- CaPbTi2O6 in Amm2, neutral O vacancy (V_O) (site 1 of 4), 30-atom simulation cell: r2SCAN+rVV10 theoretical largest eigenvalue gap in the neighborhood of the Fermi level 2.181 eV, theoretical E_LUMO − E_HOMO 0.134 eV
- In5GaTeSe5, 2D sheet: HSE12 theoretical largest eigenvalue gap in the neighborhood of the Fermi level 2.476 eV, theoretical E_LUMO − E_HOMO 2.476 eV
- SrB2MnO6 in R-3, neutral interstitial Mn (Mn_i), 40-atom simulation cell: hybrid DFT (HSE06) (remark: doubtful) theoretical largest eigenvalue gap in the neighborhood of the Fermi level 1.421 eV
- Ag4TiTe4 in I-42m: sX-LDA theoretical largest eigenvalue gap in the neighborhood of the Fermi level 1.726 eV, theoretical E_LUMO − E_HOMO 1.726 eV
- TeS in P212121, Bi-for-Te substitution (Bi_Te) (site 2 of 2), substitution level 1/16: HSE06+D3(BJ) theoretical largest eigenvalue gap in the neighborhood of the Fermi level 1.095 eV, theoretical E_LUMO − E_HOMO 0.000 eV
- Ag13AlGa12O26 in R-3: DFT (PBEsol) theoretical largest eigenvalue gap in the neighborhood of the Fermi level 0.718 eV, theoretical E_LUMO − E_HOMO 0.718 eV
- Cd4SSe2Te in Pma2, neutral Te-on-Se antisite (site 2 of 2), 32-atom cell: HISS theoretical largest eigenvalue gap in the neighborhood of the Fermi level 1.681 eV, theoretical E_LUMO − E_HOMO 1.681 eV
- Nb2AgF12, O substituting for F (site 3 of 6) in a sheet, 1 in 24: hybrid DFT (HSE06) theoretical largest eigenvalue gap in the neighborhood of the Fermi level 3.189 eV, theoretical E_LUMO − E_HOMO 0.000 eV
- post-perovskite magnesium metagermanate, As-for-Ge substitution (As_Ge), substitution level 1/6: optPBE-vdW theoretical largest eigenvalue gap in the neighborhood of the Fermi level 1.339 eV, theoretical E_LUMO − E_HOMO 0.000 eV; vs experiment: undoped MgGeO3 (Pbca): optical gap 5.68 eV (polycrystal, 295 K, diffuse reflectance)
- SnGeSi4N8 in I-4: hybrid DFT (HSE06) theoretical largest eigenvalue gap in the neighborhood of the Fermi level 4.181 eV, theoretical E_LUMO − E_HOMO 4.181 eV
- AgBC4N4 in P-43m, Ca substituting for Ag, 1 in 4: optB88-vdW theoretical largest eigenvalue gap in the neighborhood of the Fermi level 3.797 eV, theoretical E_LUMO − E_HOMO 0.000 eV
- CsLaSTe in R3m: hybrid DFT (HSE06) theoretical largest eigenvalue gap in the neighborhood of the Fermi level 2.326 eV, theoretical E_LUMO − E_HOMO 2.326 eV
- KBaSb in P31m: SOGGA11 theoretical largest eigenvalue gap in the neighborhood of the Fermi level 1.025 eV, theoretical E_LUMO − E_HOMO 1.025 eV
- InGa5Al2N8 in Cm, O substituting for N (site 1 of 8), 1 in 16: WC theoretical largest eigenvalue gap in the neighborhood of the Fermi level 1.247 eV, theoretical E_LUMO − E_HOMO 0.000 eV
- CuSnBiSe3 in P21/m, neutral Sn vacancy (V_Sn), 24-atom simulation cell: DFT (r2SCAN) (remark: doubtful) theoretical largest eigenvalue gap in the neighborhood of the Fermi level 0.219 eV
- ordered Rb2S0.5Se0.5 in R-3m: hybrid DFT (HSE06) theoretical largest eigenvalue gap in the neighborhood of the Fermi level 2.745 eV, theoretical E_LUMO − E_HOMO 2.745 eV
- Zn2CdTe3 in Cmc21, neutral H interstitial, 36-atom cell: hybrid DFT (HSE06) theoretical largest eigenvalue gap in the neighborhood of the Fermi level 0.820 eV, theoretical E_LUMO − E_HOMO 0.675 eV, total spin moment per cell 1 μB, largest on-site spin moment 0.112 μB
- Y2ScInN4 in C2/m: hybrid DFT (HSE06) theoretical largest eigenvalue gap in the neighborhood of the Fermi level 1.940 eV, theoretical E_LUMO − E_HOMO 1.940 eV
- Ga6P4AsSb in P3m1: r2SCAN0 theoretical largest eigenvalue gap in the neighborhood of the Fermi level 1.529 eV, theoretical E_LUMO − E_HOMO 1.529 eV
- K4Ta3NbO12 in Im-3m, W-for-Ta substitution (W_Ta), substitution level 1/6: hybrid DFT (HSE06) theoretical largest eigenvalue gap in the neighborhood of the Fermi level 2.676 eV, theoretical E_LUMO − E_HOMO 0.000 eV
- Ga2Al2P3Sb in Amm2: r2SCANh theoretical largest eigenvalue gap in the neighborhood of the Fermi level 0.982 eV, theoretical E_LUMO − E_HOMO 0.982 eV
- Hf3GeO8 in P2/m, neutral interstitial H (H_i), 24-atom simulation cell: optB86b-vdW theoretical largest eigenvalue gap in the neighborhood of the Fermi level 2.694 eV, theoretical E_LUMO − E_HOMO 0.000 eV
- ScAgTe2 in R3m, neutral Ag vacancy, 28-atom cell: hybrid DFT (HSE06) theoretical largest eigenvalue gap in the neighborhood of the Fermi level 1.076 eV, theoretical E_LUMO − E_HOMO 0.000 eV
- SrZn2P2 in I4/mmm, Al-for-Zn substitution (Al_Zn), substitution level 1/10: r2SCAN+SOC theoretical largest eigenvalue gap in the neighborhood of the Fermi level 0.550 eV, theoretical E_LUMO − E_HOMO 0.000 eV; vs experiment: undoped SrZn2P2 (P-3m1): band gap 1.7 eV (powder, diffuse reflectance)
- β-zinc molybdate: vdW-DF-cx+SOC theoretical largest eigenvalue gap in the neighborhood of the Fermi level 2.183 eV, theoretical E_LUMO − E_HOMO 2.183 eV; vs experiment: band gap 3.22 eV (wolframite)
- Cs2TlTiCl6 in Fm-3m, Zr-for-Ti substitution (Zr_Ti), substitution level 1/4: CAM-B3LYP (remark: doubtful) theoretical largest eigenvalue gap in the neighborhood of the Fermi level 3.224 eV
- Ba2ThAg2Se5 in C2/m, La-for-Ba substitution (La_Ba), substitution level 1/6: hybrid DFT (HSE06) theoretical largest eigenvalue gap in the neighborhood of the Fermi level 1.362 eV, theoretical E_LUMO − E_HOMO 0.000 eV
- Sr3WO6 in R-3, Mo substituting for W (site 1 of 2), 1 in 4: DFT (r2SCAN) theoretical largest eigenvalue gap in the neighborhood of the Fermi level 3.136 eV, theoretical E_LUMO − E_HOMO 3.136 eV
- ordered In0.25Al0.75N in Amm2: DFT (PBEsol) theoretical largest eigenvalue gap in the neighborhood of the Fermi level 1.901 eV, theoretical E_LUMO − E_HOMO 1.901 eV
- HfS3 in P21/m, Ag substituting for S (site 2 of 3), 1 in 24: vdW-DF theoretical largest eigenvalue gap in the neighborhood of the Fermi level 0.831 eV, theoretical E_LUMO − E_HOMO 0.000 eV; vs experiment: undoped HfS3 (ZrSe3 type, P21/m): optical gap 2.8 eV (optical absorption)
- Mg2Pb2Se3Te in P1: DFT (PBEsol) theoretical largest eigenvalue gap in the neighborhood of the Fermi level 0.849 eV, theoretical E_LUMO − E_HOMO 0.849 eV
- AgIn3P2Te2 in P-4m2, Si substituting for P, 1 in 8: mBEEF theoretical largest eigenvalue gap in the neighborhood of the Fermi level 0.359 eV, theoretical E_LUMO − E_HOMO 0.000 eV